DFT results

Hf2Se3Te (Cm), neutral Hf vacancy (next to 6 Se), 36-atom cell, from the pure elements | PET-OMAD-S+D3(BJ) (machine-learned potential) | formation enthalpy 5.89 eV
Sc9Al3O2 (P-3m1), Sn substituting for Al (site 1 of 2), 1 in 6 | r²SCAN | ΔE_sub -0.52 eV
BaAsP2 (P-1, triclinic) | PBEsol | ΔH_f -0.67 eV per atom
VNiCo4S8 (R3m, rhombohedral) | PBEsol+DMFT | largest long-lived d-shell local moment in the paramagnetic state 0.974 μB | max. d-shell μ_inst 1.773 μB
SrLa2Cu3Ag3 (P-62m) | HSE06 (remark: doubtful: it includes the strain energy of another functional's geometry) | ΔH_f -0.19 eV per atom
InAl2NP2 (Imm2), (100) surface, 5.6 Å film | vdW-DF2 (remark: doubtful: it includes the strain energy of another functional's geometry) | surface energy σ 1.01 J/m2
MoNbZr6C8 (C2/m, monoclinic), Nb_Zr⁰ defect (site 3 of 3), 48-atom cell, from the pure elements | PBEsol | formation enthalpy 0.65 eV
chromium silicon telluride (CrSiTe3) (R-3, rhombohedral), two-dimensional (2D) nanosheet, 2 layers | PET-OMat-S+D3(BJ) (machine-learned potential) | cleaving energy 0.45 J/m2
Fe2CrV (F-43m, cubic) | r2SCAN+SOC (remark: doubtful) | average DOS within approximately ±0.2 eV of the Fermi level 0.947 states/eV per atom | maximum local spin moment 2.519 μB | highest atom-resolved orbital moment m_L in absolute value 0.039 μB
SnPb2S3 (100) surface (Immm, orthorhombic), 8.3 Å film | TPSS | E_vac − E_VBM 4.44 eV
AlCrSe3 (Cmc2_1, orthorhombic) | rVV10 | frequency of the lowest Γ-point optical mode (negative values denote imaginary frequencies) 54.34 cm-1
AlRh2Mg (110) surface (P4/mmm, tetragonal), 6.4 Å film | WC | work function Φ 4.31 eV
AlAg6 (11-20) surface (R-3, rhombohedral), 3.8 Å film | PBEsol | work function Φ 4.45 eV
L10 NiFe (P4/mmm) | PBEsol+SOC | average DOS within approximately ±0.4 eV of the Fermi level 0.827 states/eV per atom | maximum local spin moment 2.602 μB | highest atom-resolved orbital moment m_L in absolute value 0.055 μB [experimental value: NiFe (alloy, Fm-3m): ordered moment 2.6 μB (for Fe, neutron diffuse scattering)]
Pb2AlTi5 (101) surface (I4/mcm, tetragonal), 4.6 Å film | r²SCAN | surface energy σ 1.50 J/m2
Ga9La3Mg2 (C2/m, monoclinic), La_Ga⁰ defect (12-fold site), 28-atom cell | optPBE-vdW | average DOS within approximately ±0.4 eV of the Fermi level 0.469 states/eV per atom